DFT results

Crystal; Space group; System; Functional; Remark; Result; lab value
MnV3Cr3Ru; Pmmm; -; OFR2; doubtful: the cell and its end members may not have kept one structure; energy of mixing from V4Cr3Ru and Mn4Cr3Ru in the Pmmm structure -15.80 meV/atom; -
bcc elemental iron; -; Li on a lattice site, sublattice concentration 1/32; r²SCAN; -; substitution energy 1.02 eV; -
orthorhombic bismuth manganese trioxide; -; -; r²SCAN; -; "lattice constant a 5.630 Å; lattice constant b 7.778 Å; lattice constant c 5.422 Å; density 8.726 g/cm³; mean distance to the nearest neighbour 2.065 Å; shortest distance between two atoms 2.002 Å"; BiMnO3 (perovskite): density = 8.43 g/cm³ (from unit-cell volume)
HfGaAl2; I4/mmm; Al-site Zn, sublattice concentration 1/18; optPBE-vdW; -; density of states within about 0.4 eV of the Fermi level 0.337 states/eV per atom; -
LiZrMn2Se6; P-3m1; neutral Se vacancy defect (next to 3 Zr), 30 atoms/cell; HSE12s; doubtful; net spin moment of the cell 23 μB; -
Ni2AuSn4; R-3m; -; r²SCAN; -; "lattice constant a 4.240 Å; lattice constant c 26.58 Å; density 9.502 g/cm³; mean distance to the nearest neighbour 2.639 Å; shortest distance between two atoms 2.604 Å"; a = 4.226 Å (diffraction)
Sc6Ru5Ag(001) surface; Immm; film 13.5 angstroms in thickness; vdW-DF2; -; density of states within about 0.2 eV of the Fermi level 0.689 states/eV per atom; -
Si3GeS8; P1; -; HSE06+D3(BJ); doubtful: it includes the strain energy of another functional's geometry; formation energy -0.75 eV/atom; -